Task: estimate the GGA-PBE result for 2H delafossite CuAlO$_{2}$ (at 12 GPa).
Answer: average electronic part of the relative permittivity 5.851
Experiment gives CuAlO2 (R-3m) at ambient pressure an electronic permittivity of 3.6 (single crystal, along c, refractive index from interference fringes).

Task: estimate the PBEsol+D3(BJ) result for rhombohedral AlBN$_{2}$ (space group R3m, No. 160) (-0.5% uniaxial strain along [0001]).
Answer: average electronic part of the relative permittivity 4.871, directionally averaged long-wavelength refractive index 2.207 and birefringence Δn (n$_{e}$ − n$_{o}$) -0.021

Q: What does PBE+D3(BJ) give for monoclinic Sb$_{2}$S$_{3}$ (space group C2/m, No. 12) (+3% biaxial strain in the (001) plane) (remark: doubtful)?
A: The average electronic part of the relative permittivity is 13.82 and the directionally averaged long-wavelength refractive index is 3.718.
Measurements on unstrained Sb2S3 (Pnma) find a refractive index of 3.308 (at 1550 nm, crystalline state, ellipsometry). Measurements on unstrained Sb2S3 (phase not stated) find an electronic permittivity of 9.5 (single crystal, along c, 90 K, far-infrared reflectivity).

Task: estimate the GGA-PBEsol result for cubic SrTiO$_{3}$ (at 2 GPa).
Answer: average electronic part of the relative permittivity 6.360 and lowest q = 0 optical phonon frequency ν$_{opt}$ (minus sign if imaginary) -59.88 cm-1
Experimentally, SrTiO3 (Pm-3m) at ambient pressure has an electronic permittivity of 6.2 (from n squared).